Computed values

Formula  Symmetry  System  Method  Remark  Largest single-site spin moment (m_max) [Bohr magnetons]  experimental value
Ge₆Si₅Sn  P2  neutral native Si interstitial (Siᵢ), supercell of 24 atoms  DFT (LDA)  -  0.000  -
rubidium magnesium chromium fluoride RbMgCrF₆  P312  -  DFT (PBEsol)  -  2.507  -
C₄CoN₆  P4₂/mnm  -  vdW-DF-cx  -  2.461  C4CoN6 (Pnnm): ordered moment 2.67 μB (for Co, neutron powder diffraction)
zirconium telluride ZrTe  -  neutral Te vacancy (V_Te) in a sheet, supercell of 36 atoms  hybrid DFT (HSE06)  -  0.233  -
MnCu4In  P63mc  (10-10) surface, 8.4 Å film  HSE12  doubtful: the result may have an error that comes from the set-up or the analysis  4.529  -
cesium copper carbide CsCuC₂  P4₂/mmc  neutral C vacancy (V_C), supercell of 32 atoms  r2SCAN+D3(BJ)-ATM  doubtful: differences from other cells or methods may come from unequal k-meshes, smearings or other settings  1.073  -
rubidium manganese iodide Rb₂MnI₆  Fm3̄m  -  DFT (PBEsol)  doubtful: the moment doesn't fit the electron count, so bands are partly filled on this k-mesh  3.258  -
strontium nickel fluoride SrNiF₄  -  thin (010)-oriented layer, slab thickness of about 7 Å, indexed in the ordered cell, F atoms nearest the surface replaced with Cl  vdW-DF-cx  -  1.625  -
AuCoO2  R-3m  (11-20) surface, 4.3 Å film  hybrid DFT (HSE06)  -  2.898  -
BaOsCoO6  P312  (11-20) surface, 7.6 Å film  PBEsol+U  -  2.793  -
barium iron bismuth oxide Ba₂FeBiO₆  I4/mmm  -  hybrid DFT (HSE06)  not the ground state  3.286  -
thorium chromium sulfide ThCrS₃  Pnma  -  hybrid DFT (HSE06)  not the ground state  3.378  -